Simulation summary

- Cd6TiO8 in Fm-3m: DFT (r2SCAN) m_h* (harmonic average over directions) 0.890 m_0
- LuScCu2O2Se2 in P4mm, under uniaxial strain of -4.5% in the [110] direction: TASK m_h* (harmonic average over directions) 0.712 m_0, median optical transition energy 6.632 eV
- C11H13ClN2O in P-1, under uniaxial strain of +0.5% in the [100] direction: rVV10 (remark: doubtful) m_h* (harmonic average over directions) 3.852 m_0
- BiAsSe2Te in R-3m: rev-vdW-DF2 m_h* (harmonic average over directions) 0.238 m_0
- sulfur (S) in P3_221, +1.5% (11-20) biaxial strain: DFT (r2SCAN) m_h* (harmonic average over directions) 1.607 m_0
- Rb2SiSb2 in Ibam: DFT (PBEsol) m_h* (harmonic average over directions) 0.570 m_0, Hill-averaged shear modulus G_H 6.94 GPa, polycrystalline Young's modulus (Hill) 18.29 GPa, ν_VRH 0.318, longitudinal sound velocity v_l (polycrystalline) 2.597 km s⁻¹
- sodium hydrogen selenide (NaHSe) in Ama2: HSE06+D3(BJ) (remark: doubtful) m_h* (harmonic average over directions) 1.048 m_0
- Sc3Ga2N5 in I-4m2, -3.6% (001) biaxial strain, out-of-plane dimension fixed: DFT (r2SCAN) m_h* (harmonic average over directions) 0.967 m_0, ΔE vs. the undeformed cell 41.36 meV atom⁻¹, half-trace of the in-plane stress tensor (compression negative) -14.60 GPa
- SnSi5C6 in R3, [0001] axis strained by -3%, remaining dimensions unchanged: DFT (r2SCAN) m_h* (harmonic average over directions) 0.711 m_0, ΔE vs. the undeformed cell 16.82 meV atom⁻¹, σ_uniaxial (tensile > 0) -16.27 GPa
- ZnAl2SnN4 in Pm: DFT-LDA m_h* (harmonic average over directions) 0.621 m_0
- BeCd4S5 in I-4, +2.25% (001) biaxial strain: DFT (PBEsol) m_h* (harmonic average over directions) 0.346 m_0, ΔE vs. the undeformed cell 4.176 meV atom⁻¹, half-trace of the in-plane stress tensor (compression negative) 1.391 GPa
- C12H10Cl2ZnN2O4 in P-1: vdW-DF3-opt2 (remark: doubtful) m_h* (harmonic average over directions) 1.446 m_0
- GeIn2S4 in C2/m: mTASK (remark: doubtful) m_h* (harmonic average over directions) 0.441 m_0
- Cs5AgAs2 in R-3m: DFT (PBEsol) m_h* (harmonic average over directions) 0.693 m_0, Hill-averaged shear modulus G_H 6.25 GPa, polycrystalline Young's modulus (Hill) 16.60 GPa, elastic stiffness constant C11 28.71 GPa, elastic stiffness constant C12 14.37 GPa
- nickel tantalate (NiTa2O6) in Cmmm: DFT (r2SCAN) (remark: not the ground state) m_h* (harmonic average over directions) 2.782 m_0, maximum local spin moment 1.671 Bohr magnetons, median optical transition energy 6.699 eV, energy relative to the P42/mnm ordering 51.16 meV atom⁻¹; vs measured: NiTa2O6 (P42/mnm): ordered moment = 1.93 μB (for Ni, at 2 K, by neutron diffraction, on a powder)
- Sr2OPo in P4/nmm: mBJ m_h* (harmonic average over directions) 0.767 m_0